Compound	Space group	Case	Method	Remark	Electron affinity (EA) [eV]	observed
CdSb-type zinc monoantimonide	-	(010)-oriented surface, thickness t = 7.7 Å	PBE0@PBE	-	3.51	-
2H-tungsten telluride	-	free-standing 2D crystal, thickness 1 layer	HSE06@PBE	-	3.17	-
Bi$_{2}$Sb$_{4}$Te$_{9}$	-	neutral vacancy on the Te sublattice (site 8 of 9) in a sheet, calculated in a cell of 30 atoms	DFT-r2SCAN	doubtful	4.30	-
PbBi$_{2}$Te$_{4}$	-	free-standing 2D crystal	LAK	-	4.09	-
ordered Cs$_{0.5}$Rb$_{0.5}$I	-	film, in (11-20) orientation,, parent-cubic {110} orientation, thickness of about 11 Å, with replacement of the outermost rubidium by sodium	DFT (LDA)	-	2.46	-
Si$_{2}$GeN$_{4}$	P2$_{1}$/m, no. 11	(010)-oriented surface, thickness t = 5.9 Å	DFT (LDA)	-	4.79	-
CuPt-ordered GaP$_{0.5}$As$_{0.5}$	-	(11-20)-oriented surface, thickness t = 8.0 Å	PBE0@PBE	-	3.38	-
BiSbSe$_{3}$	R3m, no. 160	free-standing 2D crystal, thickness 1 layer	DFT-HSE06	doubtful	4.77	-
GaAsP$_{2}$Se$_{6}$	R3, no. 146	free-standing 2D crystal, thickness 1 layer	r²SCAN+rVV10	-	4.30	-
BiSbSeTe2	C2/m	sheet, 2 layers	PBE+D4	-	4.51	-
MoSeTe	P-3m1, no. 164	free-standing 2D crystal, 5 monolayers	DFT (LDA)	doubtful	4.03	-
ScGaO$_{3}$	Pnma, no. 62	(001)-oriented surface, thickness t = 5.0 Å	DFT (LDA)	-	4.05	-
MoSi$_{3}$C$_{4}$	P3m1, no. 156	(11-20)-oriented surface, thickness t = 6.2 Å	DFT-PBEsol	-	4.57	-
hexagonal lanthanum(III) chloride	-	(0001)-oriented surface, thickness t = 6.5 Å	DFT-HSE06	-	2.24	-
InGaSeTe	P3m1	sheet, 1 layer	PBE+D3(BJ)	doubtful	4.46	-
rock-salt RbF	Fm-3m	(001) surface, 11.5 Å film	DFT-PBE	-	0.83	-
O3-sodium cobalt oxide	R-3m, no. 166	(11-20)-oriented surface, thickness t = 8.7 Å	DFT-r2SCAN	-	3.13	-
alpha-germanium monoselenide	Pnma, no. 62	free-standing 2D crystal, 2 monolayers	rev-vdW-DF2	-	3.70	GeSe (Pnma): electron affinity = 4.27 eV (ionisation energy less the band gap)
Ga$_{3}$P$_{2}$As	Imm2, no. 44	(010)-oriented surface, thickness t = 5.8 Å	HSE06@PBE	-	4.76	-
orthorhombic tridymite (silicon dioxide)	C222$_{1}$, no. 20	(110)-oriented surface, thickness t = 13.2 Å	DFT-PBE	-	4.92	SiO2 (amorphous): electron affinity = 0.9 eV (298 K)
VOCl	Pmmn	sheet, 2 layers	r²SCAN+rVV10	-	5.47	-
InCl	Cmcm	(100) surface, 8.6 Å film	DFT (LDA)	-	3.75	-
NaSb	P2$_{1}$/c, no. 14	(001)-oriented surface, thickness t = 5.5 Å	DFT-PBEsol	-	2.46	-
SnGe$_{2}$SeTe$_{2}$	Cm, no. 8	(010)-oriented surface, thickness t = 6.3 Å	PW91	-	4.03	-
Zr$_{2}$N$_{2}$ClBr	-	free-standing 2D crystal	DFT-r2SCAN	doubtful	4.88	-
wurtzite aluminium nitride	P6$_{3}$mc, no. 186	(10-10)-oriented surface, thickness t = 8.1 Å	rVV10	-	3.34	AlN (wurtzite, P63mc): electron affinity = 1.9 eV (298 K)
MgHgZnTe$_{3}$	P3m1, no. 156	(11-20)-oriented surface, thickness t = 6.7 Å	DFT-HSE06	-	3.42	-
lithium orthothiophosphate (Li$_{3}$PS$_{4}$)	I-42m, no. 121	(100)-oriented surface, thickness t = 11.1 Å	DFT-r2SCAN	-	3.33	-
SnPtS$_{4}$	C2/m, no. 12	free-standing 2D crystal, thickness 1 layer	DFT (LDA)	-	5.16	-
CdZnNF	P3m1, no. 156	(11-20)-oriented surface, thickness t = 6.8 Å	DFT-PBE	-	4.72	-
ordered AlP$_{0.5}$As$_{0.5}$	R3m, no. 160	(11-20)-oriented surface, thickness t = 6.0 Å	HSEsol	-	4.98	-
arsenopyrite (iron sulfarsenide)	-	(010)-oriented surface, thickness t = 5.6 Å	DFT-HSE06	doubtful	4.37	-